{"formula": "Cd2SSe", "sg": "Cm", "case": "+0.5% biaxial strain in the (100) plane", "xc": "PBE0", "theoretical E_gap [eV]": 2.34}
{"formula": "Fe3Co2Ni7", "sg": "Amm2", "xc": "MACE-MPA-0 (machine-learned potential)", "wavenumber of the lowest-lying optical phonon at the Brillouin zone centre (negative if imaginary) [cm^-1]": 111.1}
{"formula": "strontium lead titanium oxide (SrPbTi2O6)", "sg": "I4mm", "xc": "PBE", "remark": "without LO-TO splitting", "highest optical phonon frequency at Γ [cm^-1]": 792}
{"formula": "ordered GeS0.25Se0.75", "sg": "Pm", "case": "+1% axial strain along [010] at fixed cross-section", "xc": "PBE", "electron effective mass m* [mₑ]": 0.25}
{"formula": "intermetallic Fe2Co2PtNi", "sg": "Amm2", "case": "(001) biaxial strain, ε = +1%", "xc": "PBE", "density of states within about 0.4 eV of the Fermi energy [states/eV per atom]": 0.955, "spin polarization near the Fermi level [%]": -59.76, "highest spin moment of any atom [μB]": 2.794, "E(ε) − E(0) [meV per atom]": 0.936, "direction-averaged in-plane stress σip (positive for tension) [GPa]": 1.332}
{"formula": "V2TeO6", "sg": "P4_2/mnm", "xc": "PBE+U", "cell volume per atom [Å3/atom]": 11.2}
{"formula": "A15 Zr3Au", "xc": "PBEsol", "heat of formation [eV per atom]": -0.40}
{"formula": "YF3 (yttrium trifluoride)", "sg": "Pm-3m", "case": "initial space group: Pm-3m", "xc": "RPBE", "theoretical E_gap [eV]": 7.24}
{"formula": "Zr3TaSe8", "sg": "P2/m", "xc": "r2SCAN+D3(BJ)", "a [angstrom]": 6.188, "b lattice parameter [angstrom]": 3.697, "unit-cell edge length c [angstrom]": 12.84, "volumetric mass density [g cm⁻³]": 6.141, "average nearest-neighbour interatomic distance [angstrom]": 2.643, "β (conventional cell) [°]": 90.04}
{"formula": "SnZnSSe", "sg": "P3m1", "xc": "revPBE", "theoretical Eg (direct) [eV]": 1.317}
{"formula": "ZrTiSn2S4Se4", "sg": "P3m1", "xc": "rev-vdW-DF2", "heat of formation [eV per atom]": -0.91}
{"formula": "scandium gallium aluminum nitride (ScGaAlN3)", "sg": "Cmmm", "xc": "SevenNet-l3i5 (machine-learned potential)", "bulk modulus B [GPa]": 215}
{"formula": "Ba2AlSbO6", "sg": "P4/mmm", "xc": "PBEsol", "bulk modulus B [GPa]": 152}
{"formula": "Ta3VO10", "sg": "Pm", "xc": "r2SCANh", "theoretical Eg (direct) [eV]": 2.696}
{"formula": "Cs2AgYCl6", "sg": "Fm-3m", "xc": "PBE", "cell volume per atom [Å3/atom]": 32.0}
{"formula": "ordered Zr0.25Ti0.75O2", "sg": "Cmmm", "case": "sheared by +3% between the [100] and [010] axes", "xc": "GFN1-xTB (tight binding)", "theoretical Eg (direct) [eV]": 1.581}
{"formula": "yttrium indium nitride (YInN2)", "sg": "R-3m", "case": "at a pressure of 3 GPa", "xc": "HSE06@PBE", "theoretical E_gap [eV]": 2.92}
{"formula": "ordered AlSb0.5As0.5", "sg": "R3m", "case": "(0001) biaxial strain, ε = -2.4%", "xc": "HSE06@PBE", "theoretical Eg (direct) [eV]": 1.076}
{"formula": "M'-lutetium tantalate", "case": "+1.5% axial strain along [010] at fixed cross-section", "xc": "PBEsol", "electron effective mass m* [mₑ]": 1.90}
{"formula": "hafnium tin sulfide (HfSnS4)", "sg": "P-3m1", "xc": "rev-vdW-DF2", "electron effective mass m* [mₑ]": 0.45}
{"formula": "CaI2 (calcium iodide)", "case": "2D sheet, in the PbI2 lattice", "xc": "PBEsol", "theoretical Eg (direct) [eV]": 4.333}
{"formula": "chromium molybdenum nitride (CrMo3N2)", "sg": "C2/m", "xc": "LDA", "cell volume per atom [Å3/atom]": 11.0}
{"formula": "lanthanum iron cobalt silicide (La4FeCo3Si4)", "sg": "I-42m", "xc": "SevenNet-l3i5 (machine-learned potential)", "heat of formation [eV per atom]": -0.70}
{"formula": "lutetium yttrium oxide (LuYO3)", "sg": "P3m1", "xc": "PBE", "electron effective mass m* [mₑ]": 0.46}
{"formula": "barium lead titanium oxide (Ba2PbTiO6)", "sg": "P4/mmm", "case": "at a pressure of 8 GPa", "xc": "PBE", "electron effective mass m* [mₑ]": 0.31}
{"formula": "intermetallic Sc2GaBi3", "sg": "P-6m2", "xc": "PET-OMat-S (machine-learned potential)", "cell volume per atom [Å3/atom]": 28.9}
{"formula": "AlTaO4 (aluminium tantalate)", "sg": "I4_1/a", "xc": "MACE-MPA-0 (machine-learned potential)", "cell volume per atom [Å3/atom]": 9.9, "experimental value": "AlTaO4 (C2/m): volume = 11.73 Å³/atom (diffraction)"}
{"formula": "intermetallic Ag5NiSn2", "sg": "Pm", "case": "(100) biaxial strain, ε = +3.6%", "xc": "PBEsol", "a [angstrom]": 5.622, "b lattice parameter [angstrom]": 4.808, "unit-cell edge length c [angstrom]": 10.51, "volumetric mass density [g cm⁻³]": 9.773, "average nearest-neighbour interatomic distance [angstrom]": 2.763, "shortest Ni–neighbor distance in the first coordination shell [angstrom]": 2.651}
{"formula": "HfCo4Al8", "sg": "I4/mmm", "xc": "SevenNet-0 (machine-learned potential)", "heat of formation [eV per atom]": -0.55}
{"formula": "Mg2Cu4S3Se3", "sg": "P3m1", "xc": "BLYP", "remark": "doubtful: it includes the strain energy of another functional's geometry", "heat of formation [eV per atom]": -0.54}
{"formula": "HfSe2", "case": "sheet", "xc": "HSEsol", "IP [eV]": 6.00}
{"formula": "w-BN", "sg": "P63mc", "case": "+1% biaxial strain in the (11-20) plane", "xc": "GW (G0W0 from LDA)", "theoretical Eg (direct) [eV]": 10.27, "experimental value": "BN (hexagonal layered, P63/mmc): smallest direct gap = 6.36 eV (film, 300 K, photocurrent excitation spectroscopy)"}